Computed values

We ran PBEsol+DMFT on Al3Fe4 [I4/mmm] (+3% uniaxial strain along [001]) and found that its largest long-lived d-shell local moment in the paramagnetic state is 1.523 Bohr magnetons, its highest instantaneous on-site magnetic moment of the d electrons is 2.197 Bohr magnetons and its ratio of the quasiparticle effective mass to the band mass is 3.611.

We ran HSE06 hybrid DFT on Al3Pt5 [Cmmm] and found that its density of states within about 0.2 eV of the Fermi energy is 0.238 states/eV per atom.

When O6PbSnSr2 [Cm] is calculated with DFT (PBEsol), the bulk modulus K is 101 GPa.

When KMgZnBO3Cl2 [R3] is calculated with DFT (PBEsol), the effective mass of electrons is 0.51 mₑ.

We ran DFT-LDA on CsO2PS [Immm] and found that its hole effective mass mh* harmonically averaged over directions is 1.739 mₑ and its highest Γ-point phonon frequency of the simulation cell is 1226 cm^-1.

We ran r2SCAN meta-GGA on NaO2Sc [R-3m] and found that its ΔHf is -2.87 eV per atom.

We ran DFT (PBEsol) on rhombohedral BaBiO3 [R-3] and found that its ΔHf is -1.90 eV per atom.

When Ga2AlP2Bi [I-4m2] is calculated with DFT (PBEsol), the ΔHf is -0.21 eV per atom.

When rhombohedral AlO3Pr is calculated with DFT (PBEsol), the mass density is 6.841 g/cm^3, the average nearest-neighbor distance is 1.991 angstrom, the a-axis length is 5.304 angstrom, the lattice constant c is 12.90 angstrom and the average nearest-neighbor distance around Al (CN = 6) is 1.888 angstrom. Experiment gives it a = 5.334, c = 12.97 Å.

When Al2As2GaSb [Imm2] (+2.4% biaxial strain in the (010) plane) is calculated with ωB97X, the theoretical smallest valence-to-conduction band gap at the same k-point is 5.591 eV.

We ran r2SCAN meta-GGA on ordered NaIn0.5Al0.5S2 [I-4] and found that its hole effective mass mh* harmonically averaged over directions is 0.816 mₑ and its highest Γ-point phonon frequency of the simulation cell is 443.7 cm^-1.

We ran r2SCAN meta-GGA on Ca3O4V [P2/c] (remark: without LO-TO splitting) and found that its ω_max(Γ) is 507 cm^-1.

When tetradymite-type Hf2PTe2 is calculated with HSE06+D3(BJ), the cell volume per atom is 23.0 A^3/atom.

We ran r2SCAN meta-GGA on Ca3SSe2 [Immm] and found that its static dielectric constant ε0 is 11.2.

We ran HSE06 hybrid DFT on CsGdO2 [P63/mmc] and found that its ΔHf is -2.61 eV per atom.

When TiNi5 [Cmmm] is calculated with DFT (PBEsol), the Debye temperature ΘD from the average sound velocity is 497.1 K.

When Ba2NbO6Sb [C2/m] is calculated with MACE-MPA-0+D3(BJ) (machine-learned potential), the lowest optical phonon frequency at Γ (imaginary shown as negative) is -88.13 cm^-1.

We ran r2SCAN meta-GGA on Pt2Si [Fm-3m] and found that its bulk modulus K is 232 GPa.

When NiPdTi2 [P4mm] is calculated with EAM (force field) (remark: doubtful: it relaxed to a cell whose proportions differ from the given one's by over 8%), the C44 is 79.12 GPa and the isotropic Poisson ratio (VRH) is 0.386.

When Ag5Ca [P6/mmm] is calculated with DFT (PBEsol), the ΔHf is -0.16 eV per atom.

We ran r2SCAN meta-GGA on PtSSe2TeZr [Cm] and found that its density of states within about 0.4 eV of the Fermi energy is 0.136 states/eV per atom.

When AlAu2Mg [Fm-3m] is calculated with SCAN, the ΔHf is -0.69 eV per atom.

When Cu2CdSnS2Se2 [Fmm2] is calculated with r2SCAN meta-GGA, the lowest optical phonon frequency at Γ (imaginary shown as negative) is 52.36 cm^-1, the directionally averaged lattice thermal conductivity κL at 300 K is 4.992 W m⁻¹ K⁻¹ and the directionally averaged lattice thermal conductivity at 300 K without isotope scattering is 5.037 W m⁻¹ K⁻¹.

When PtSrTe [I41md] is calculated with HSE06 hybrid DFT, the ΔHf is -1.25 eV per atom.

We ran HSE12s on AlB2-type B2V [P6/mmm] and found that its theoretical band gap Eg is 0.00 eV. Experimentally, it has a band gap of 0 eV (a metal, no gap).

We ran SCAN+rVV10 on V2MoCr [Immm] and found that its density of states within about 0.4 eV of the Fermi energy is 0.951 states/eV per atom.

When Cs2P2SO5 [Imm2] is calculated with DFT (PBEsol) (remark: without LO-TO splitting), the ω_max(Γ) is 1223 cm^-1.

We ran rev-vdW-DF2 on Cd3HgZn2Te6 [Cm] (+2% biaxial strain in the (100) plane) and found that its theoretical band gap Eg is 0.27 eV.

We ran MACE-MPA-0 (machine-learned potential) on GeNbTi [P-62m] and found that its GH is 96.45 GPa, its polycrystalline Young's modulus (Hill) is 246.3 GPa, its C11 is 296.3 GPa, its C12 is 121.0 GPa, its C13 is 135.5 GPa and its C33 is 278.6 GPa.

We ran PET-MAD-S 1.6 (machine-learned potential) on NiAs-type MgS [P63/mmc] and found that its cell volume per atom is 17.7 A^3/atom. As measured, MgS (Fm-3m) has a volume of 17.61 Å³/atom (diffraction).

We ran rVV10 on Hf2S4Se2Zr [P3m1] and found that its ΔHf is -1.56 eV per atom.

We ran r2SCAN meta-GGA on NiPt2Rh [P4/mmm] and found that its magnetic moment per atom is 0.45 Bohr magnetons per atom.